Computed values

At the r2SCAN meta-GGA level, Ti3Co4Cu in R-3m shows a net spin moment of 0.0 μ_B/atom.
According to r²SCAN+U, V4Ta4CuSr7O24 in P1, No. 1 has a heat of formation of -3.1 eV/atom.
At the DFT-LDA level, Zn3Be12Cu8Zr2Sc4 in I4/mmm, No. 139 shows a V/N of 12 Å^3/atom.
At the r2SCAN meta-GGA level, MoSc2C2Cl in P6_3/mmc, No. 194 shows a V/N of 14 Å^3/atom.
According to r²SCAN+rVV10, titanite-type CaSi2O5 in C2/c, No. 15 has a V/N of 10 Å^3/atom. In experiments on CaSi2O5 (C2/c), the volume is 10.00 Å³/atom (diffraction).
At the r2SCAN meta-GGA level, GaInK2SeS3 in C2/c, No. 15 shows a net spin moment of 0.0 μ_B/atom.
According to a calculation of effective masses (r²SCAN on HSE06's structure, without spin-orbit coupling), Al4Ca3O9 in Cmm2, No. 35 has a conduction-band density of states effective mass of 0.44 m_e, a hole DOS mass of 14.55 m_e, an average hole effective mass of 13.51 m_e, a closest approach in energy of the next band to the lowest conduction band in the vicinity of the CBM of 1.30 eV, an electron effective mass in the lightest direction of 0.43 m_e and an electron effective mass in the heaviest direction of 0.48 m_e.
At the r2SCAN meta-GGA level, the Au2Cu6Pt4Y (011) surface in Immm, No. 71 shows a surface energy per unit area of 1.5 J/m².
According to r2SCAN meta-GGA, Nb2Hg2O7 pyrochlore has a V/N of 13 Å^3/atom.
According to r2SCAN meta-GGA, the (100) surface of (NH4)6Rb3TlMg9RuF30 in P1 has a surface energy per unit area of 0.5 J/m².
According to r2SCAN meta-GGA, Mn3Pd5CuPb in C2/m has a B_0 of 132 GPa.
At the r2SCAN meta-GGA level, a neutral vacancy on the titanium sublattice in Ti6Mg18O23 in Pmmm, No. 47 (Ti-rich limit) shows a formation energy of 0.7 eV.
According to r2SCAN meta-GGA, IrRh5Se8 in P2/m, No. 10 has a V/N of 19 Å^3/atom.
According to r2SCAN meta-GGA, Sn5As6 in P-3m1, No. 164 (spin-restricted) has a heat of formation of 0.1 eV/atom.
According to r²SCAN+rVV10, Bi2OSe2 in P4/nmm, No. 129 has a V/N of 24 Å^3/atom.
At the r2SCAN meta-GGA level, Al2GaN3 in I-4m2, No. 119 shows a shear modulus G of 125 GPa and an E of 311 GPa.
At the r²SCAN+U level, orthorhombic W3Fe2O12 (element: Li) shows an average binding energy of interstitial Li of 3.01 eV, an average lithium insertion voltage of 3.01 V, a ΔV/V_0 on Li insertion of 1.6 %, a number of Li atoms inserted per formula unit of 2 and an energy of the Li-filled structure relative to competing phases of 53 meV atom⁻¹.
According to r2SCAN meta-GGA, the Mo3Na2Se4 (010) surface in P-1, No. 2 (remark: may be polar) has a surface energy per unit area of 0.5 J/m².
At the r2SCAN meta-GGA level, CuSbTe in I4_1md, No. 109 shows a B_0 of 54 GPa.
According to r2SCAN meta-GGA, Y2O2Se in P-3m1, No. 164 has a V/N of 17 Å^3/atom.
At the r²SCAN+rVV10 level, the BiBa4Se3 (310) surface in Pm-3m, No. 221 shows a surface energy per unit area of 0.5 J/m².
At the r²SCAN+rVV10 level, Hf2Ge2SbTe in P4/nmm shows a heat of formation of -0.7 eV/atom.
According to r2SCAN meta-GGA, RbLiNb2O4 in P-3m1 has a B_0 of 156 GPa.
According to r2SCAN meta-GGA, Ca15TcO32 in I4/mmm, No. 139 has a heat of formation of -1.9 eV/atom.